{"compound": "BiGeSbTe4", "space_group": "R3m", "method": "DFT (LDA)", "remark": "doubtful: the gap is so narrow that the bands may be inverted", "electron band mass [m_0]": 0.12}
{"compound": "CrHgO4Sb", "space_group": "Pnma", "method": "PBE+U", "max. atomic spin moment ms [μ_B]": 3.670}
{"compound": "Mo2SSe2Te", "space_group": "Cm", "system": "-1.2% uniaxial strain parallel to [001]", "method": "PBE+D3(BJ)", "volume per atom [Å^3/atom]": 20}
{"compound": "SrCuSb", "space_group": "P63/mmc", "system": "+2% uniaxial strain along [0001]", "method": "revPBE", "strain energy [meV/atom]": 1.990, "σ_uniaxial (tensile > 0) [GPa]": 1.059}
{"compound": "HSi", "space_group": "P-3m1", "method": "rev-vdW-DF2", "volume per atom [Å^3/atom]": 16, "experiment": "volume = 17.15 Å³/atom (diffraction)"}
{"compound": "AlBNSb", "space_group": "P-6m2", "method": "PET-MAD-S 1.6+D3(BJ) (machine-learned potential)", "compression modulus [GPa]": 73}
{"compound": "cubic yttrium sesquioxide", "space_group": "Ia-3", "method": "HSE06@PBE", "calculated direct band gap [eV]": 5.676, "experiment": "band gap = 5.6 eV (cubic)"}
{"compound": "CoN2Pb2", "space_group": "I4/mmm", "method": "TPSS", "remark": "not the ground state", "magnetization M [μB/atom]": 0.5}